Simulation summary

With r2SCAN, we obtain for tetragonal EuTiO₃ (biaxially strained by +2.4% in the (001) plane) a largest spin moment on one atom of 6.618 μB, an energy relative to the unstrained cell of 13.48 meV/atom and a mean in-plane stress, positive in tension of 7.430 GPa.
Calculations on Na₂NiCl₄ in I4₁/amd, tetragonal with PBEsol yield a largest spin moment on one atom of 1.427 μB.
With AM05, we obtain for Sr₂HfMnO₆ in P4/mmm, tetragonal (relaxed from Pmmm) a largest spin moment on one atom of 2.624 μB and an energy relative to the P4/mmm structure of 0.00 meV/atom.
Calculations on MgCoTi₂O₆ in R3, rhombohedral with LDA+U yield a largest spin moment on one atom of 2.687 μB.
Calculations on VSe in Cmcm (+3% biaxial strain in the (001) plane) with PBE+U yield a largest spin moment on one atom of 2.597 μB.
Calculations on LiV₂O₅ in Pmn2₁, orthorhombic with PBE+U yield a largest spin moment on one atom of 1.020 μB.
Calculations on NaMn₆TlO₁₂ in P2, monoclinic with PBE+U yield a largest spin moment on one atom of 3.910 μB.
With PBE, we obtain for K₂MnPI in Ima2, orthorhombic (AFM, alternating (110) planes) a largest spin moment on one atom of 3.715 μB and an energy relative to the ferromagnetic start of -177.7 meV per Mn atom.
Calculations on Sr₂Eu₂Pd₇Sn₉ in P4̄m2, tetragonal with PBE+U yield a largest spin moment on one atom of 6.730 μB.
Calculations on Mn3O4 in Fdd2 with optB88-vdW yield a largest spin moment on one atom of 4.164 μB. As measured, Mn3O4 (hausmannite, I41/amd) has an ordered moment of 3.78 μB (for Mn, 29 K, tetrahedral A site).
Calculations on cubic perovskite RbMnF3 in Pm-3m (+3% uniaxial strain along [110]) with LDA yield a largest spin moment on one atom of 3.997 μB, an energy relative to the unstrained cell of 3.123 meV/atom and a uniaxial stress, positive in tension of 2.504 GPa.
Calculations on monoclinic Li₂MnO₃ (+1.6% [010] uniaxial strain, lateral dimensions fixed) with LDA yield a largest spin moment on one atom of 2.527 μB, an energy relative to the unstrained cell of 1.509 meV/atom and a uniaxial stress, positive in tension of 4.546 GPa. When unstrained Li2MnO3 (C2/m) is measured, the ordered moment is 2.296 μB (single crystal, for Mn, 10 K, single-crystal neutron diffraction).
Calculations on NaCrTe₂ in R3̄m, rhombohedral with LDA yield a largest spin moment on one atom of 2.947 μB.
Calculations on Ni4SbB3O10 in Cm with PBE+U yield a largest spin moment on one atom of 1.800 μB.
Calculations on trirutile CoTa₂O₆ with SCAN yield a largest spin moment on one atom of 2.677 μB.
With PBE+U, we obtain for BaLa₂CoO₅ in P4/mbm, tetragonal a largest spin moment on one atom of 2.610 μB.